Computed values

formula & space group & system & functional & remark & result & observed \\
\hline
Eu$_{2}$PtGa$_{10}$ & I4/mmm, No. 139 & - & PBE+U & - & computed band gap on the k-point mesh, which may exceed the true gap (0 if below 0.1 eV) 0.00 eV & - \\
YGaAl$_{2}$O$_{6}$ & R32, No. 155 & under biaxial strain of +3% in the (0001) plane & HSE06@PBE & - & computed minimum vertical band gap 3.754 eV & - \\
MoN$_{2}$ & P6$_{3}$/mmc, No. 194 & - & DFT (PBEsol) & - & lowest zone-center optical phonon frequency (negative if imaginary) 161.8 1/cm & - \\
bixbyite In2O3 & Ia-3 & - & HSE06@PBE & - & computed energy band gap 2.33 eV & band gap 2.7 eV (300 K, indirect) \\
InAuNiSn & P3m1, No. 156 & - & DFT-LDA & - & density of states N(E) averaged over approximately E$_{F}$ ± 0.2 eV 0.503 states/eV per atom; average Fermi velocity 7.607 10⁵ m/s & - \\
Hf$_{2}$ZrTi$_{2}$N$_{5}$ & R3m, No. 160 & - & PET-OMat-S (machine-learned potential) & - & E$_{f}$ -1.77 eV/atom & - \\
ordered Hf$_{0.25}$Zr$_{0.75}$O$_{2}$ & C222, No. 21 & under biaxial strain of -1.5% in the (100) plane & MACE-MPA-0 (machine-learned potential) & - & energy difference ΔE with respect to the unstrained lattice 3.739 meV/atom; mean in-plane stress σ$_{∥}$ (positive = tensile) -2.709 GPa & - \\
Ti$_{3}$Mn$_{3}$Sn$_{2}$ & P$\bar{6}$m2, No. 187 & - & DFT (PBEsol) & - & net magnetization 0.51 μB per atom & - \\
IrNiGe & Pmn2$_{1}$, No. 31 & - & DFT (PBEsol) & - & mean atomic volume 13.0 Å^3/atom & - \\
SiC$_{3}$ & Imm2, No. 44 & +3% strain along the [100] axis, no transverse cell relaxation & Tersoff (force field) & doubtful: it relaxed to a cell whose proportions differ from the given one's by over 8% & energy difference ΔE with respect to the unstrained lattice 72.88 meV/atom; uniaxial normal stress (compression negative) 58.30 GPa & - \\
Ba$_{2}$ScTaO$_{6}$ & Amm2, No. 38 & - & DFT (PBE) & - & mean atomic volume 14.5 Å^3/atom & - \\
Li$_{6}$CoB$_{4}$O$_{10}$ & P$\bar{1}$, No. 2 & - & PBE+U & - & a 3.302 angstrom; unit-cell parameter b 6.712 angstrom; c 9.342 angstrom & - \\
ordered Hf$_{0.5}$Zr$_{0.5}$S$_{2}$ & Cmmm, No. 65 & - & DFT (PBEsol) & - & mean atomic volume 22.4 Å^3/atom & - \\
rutile HfO$_{2}$ & - & +3% strain along the [110] axis, no transverse cell relaxation & HSE03 & - & computed energy band gap 5.16 eV & unstrained HfO2 (phase not stated): band gap 5.78 eV \\
Ga$_{4}$P$_{2}$AsSb & Amm2, No. 38 & ε_[100] = -1.5%, uniaxial & DFT (PBE) & - & computed energy band gap 0.00 eV & - \\
In$_{4}$GaSc$_{3}$N$_{8}$ & P3m1, No. 156 & - & DFT (PBEsol) & - & mean atomic volume 14.5 Å^3/atom & - \\
In$_{2}$AlN$_{3}$ & Cmc2$_{1}$, No. 36 & under biaxial strain of +1.5% in the (100) plane & PBEsol+D3 & - & mean atomic volume 13.9 Å^3/atom & - \\
MnFeCo$_{2}$Ni$_{4}$ & Pmm2, No. 25 & - & MACE-MPA-0 (machine-learned potential) & without LO-TO splitting & ω$_{max}$(Γ) 259 1/cm & - \\
ordered Sn$_{0.25}$Si$_{0.75}$O$_{2}$ & P3, No. 143 & under biaxial strain of +3% in the (0001) plane & r2SCAN meta-GGA & doubtful & directionally averaged hole effective mass (harmonic mean) 1.624 m_e & - \\
In$_{2}$GaAs$_{3}$ & P3m1, No. 156 & - & SevenNet-l3i5 (machine-learned potential) & - & mean atomic volume 27.7 Å^3/atom & - \\
cubic Laves phase HfZn$_{2}$ & - & - & DFT (PBEsol) & - & density of states N(E) averaged over approximately E$_{F}$ ± 0.2 eV 1.116 states/eV per atom; melting temperature T$_{m}$ 1341 K & - \\
MgZnO2 & R-3m & -1% biaxial strain in the (0001) plane & rigid-ion Morse (force field) & - & energy difference ΔE with respect to the unstrained lattice 2.201 meV/atom; mean in-plane stress σ$_{∥}$ (positive = tensile) -3.861 GPa & - \\
SnO & - & freestanding sheet, biaxial strain ε$_{∥}$ = -1% & DFT (PBE) & - & electron affinity (EA) 2.82 eV & - \\
Ni & Im-3m & - & PET-OMat-S (machine-learned potential) & - & mean atomic volume 10.8 Å^3/atom & Ni (Fm-3m): volume 10.94 Å³/atom (293 K, diffraction) \\
CoNi$_{2}$RhAl$_{4}$ & P4/mmm, No. 123 & - & DFT (PBEsol) & - & net magnetization 0.06 μB per atom & - \\
Fe$_{3}$CoPt$_{3}$Ni & P2/m, No. 10 & - & DFT (PBEsol) & - & mean atomic volume 12.7 Å^3/atom & - \\
LiZnPS4 & I-4 & at 0.5 GPa & GLLB-SC & - & computed minimum vertical band gap 4.889 eV & - \\
Hf$_{2}$TiSnS$_{8}$ & Cm, No. 8 & under biaxial strain of +3% in the (100) plane & PBE+D3(BJ) & - & energy difference ΔE with respect to the unstrained lattice 17.39 meV/atom; mean in-plane stress σ$_{∥}$ (positive = tensile) 4.293 GPa & - \\
NbFeSb & F$\bar{4}$3m, No. 216 & - & DFT (PBEsol) & - & E$_{f}$ -0.42 eV/atom & - \\
LaLuF$_{6}$ & P2/m, No. 10 & - & r2SCAN meta-GGA & without LO-TO splitting & ω$_{max}$(Γ) 456 1/cm & - \\
CaCo$_{2}$Ge$_{2}$ & I4/mmm, No. 139 & - & DFT-LDA & - & computed energy band gap 0.00 eV & - \\
ordered Ta$_{0.25}$Nb$_{0.75}$N & Pmm2, No. 25 & - & DFT (PBEsol) & - & a 2.953 angstrom; unit-cell parameter b 11.22 angstrom; c 5.116 angstrom; volumetric mass density 10.10 g/cc; average nearest-neighbor distance 2.190 angstrom & - \\